[optB88-vdW] Ti2Ta3Nb3C4 [P3m1], uniaxial strain ε = -1.5% along [0001] (remark: doubtful): DOS near EF (about ±0.4 eV) = 0.578 states/eV per atom
[LAK] Ba3HfNb2O9 [P4/mmm]: DOS near EF (about ±0.4 eV) = 0.180 states/eV per atom
[PBE] NaYIr5Ag5 [Cmm2]: DOS near EF (about ±0.4 eV) = 0.631 states/eV per atom
[PBEsol] Fe5CoNi2B8 [Pm]: DOS near EF (about ±0.4 eV) = 0.626 states/eV per atom, spin polarisation of the electronic states near the Fermi level = -48.61 %, maximum atom-resolved spin moment = 0.995 μB
[LDA] Hf2ZrC3 [Cmcm]: DOS near EF (about ±0.4 eV) = 0.145 states/eV per atom
[r2SCAN] HfTi2Nb3N6 [C2/m]: DOS near EF (about ±0.4 eV) = 0.407 states/eV per atom
[vdW-DF-C09] NbWMo2S8 [Pmm2], uniaxial strain ε = -2% along [010]: DOS near EF (about ±0.4 eV) = 0.240 states/eV per atom
[AM05] Pt7NiGe4Si4 [Pm], +1.5% biaxial strain in the (001) plane, other dimensions held: DOS near EF (about ±0.4 eV) = 0.295 states/eV per atom
[LDA] Mo3VS8 [P-6m2]: DOS near EF (about ±0.4 eV) = 0.207 states/eV per atom, maximum atom-resolved spin moment = 0.000 μB
[rVV10+SOC] In2Al4N3Sb3 [P3m1], at 4 GPa: DOS near EF (about ±0.4 eV) = 0.283 states/eV per atom
[PBE] iron digermanide (FeGe2) [Fmmm], external pressure of 5 GPa: DOS near EF (about ±0.4 eV) = 0.450 states/eV per atom, maximum atom-resolved spin moment = 1.238 μB; vs measured: FeGe2 (tetragonal Al2Cu type, I4/mcm) at ambient pressure: ordered moment = 1.2 μB (for Fe)
[r2SCAN] Ba3TaPb2O9 [P4/mmm]: DOS near EF (about ±0.4 eV) = 0.066 states/eV per atom
[rSCAN] HfSn3Se8 [Pm-3m], external pressure of 2 GPa: DOS near EF (about ±0.4 eV) = 0.685 states/eV per atom
[r2SCAN+rVV10] TaNbN2 [P3m1]: DOS near EF (about ±0.4 eV) = 0.269 states/eV per atom
[PBE] NbZrTi2O8 [I-4m2]: DOS near EF (about ±0.4 eV) = 0.237 states/eV per atom, spin polarisation of the electronic states near the Fermi level = 30.43 %, maximum atom-resolved spin moment = 0.492 μB
[PBEsol] ZrTiCu2 [P4mm] (remark: doubtful): DOS near EF (about ±0.4 eV) = 1.119 states/eV per atom
[BLYP] ZnCuIn4O8 [F-43m]: DOS near EF (about ±0.4 eV) = 0.269 states/eV per atom, spin polarisation of the electronic states near the Fermi level = -68.06 %, maximum atom-resolved spin moment = 0.552 μB
[RPBE] Hf2MnCo [P4/mmm], P4/mmm configuration, 67% heteroatomic pairs: DOS near EF (about ±0.4 eV) = 0.789 states/eV per atom
[LDA] SnGeSe4 [P21/c], uniaxial strain ε = +0.8% along [010] (remark: doubtful): DOS near EF (about ±0.4 eV) = 0.261 states/eV per atom
[PBE] Zr2Si4CGe5 [P3m1]: DOS near EF (about ±0.4 eV) = 0.605 states/eV per atom
[PW91] LuBi2 [Cmce]: DOS near EF (about ±0.4 eV) = 0.448 states/eV per atom
[PBE] copper peroxide (CuO2) [Fd-3m]: DOS near EF (about ±0.4 eV) = 0.774 states/eV per atom, spin polarisation of the electronic states near the Fermi level = 61.24 %, maximum atom-resolved spin moment = 0.316 μB
[PBEsol] Ti3SiSe8 [C2/m]: DOS near EF (about ±0.4 eV) = 0.360 states/eV per atom
[LDA] Y2CoAl8 [P4/mmm], cell parameters taken from Y2CoGa8: DOS near EF (about ±0.4 eV) = 0.335 states/eV per atom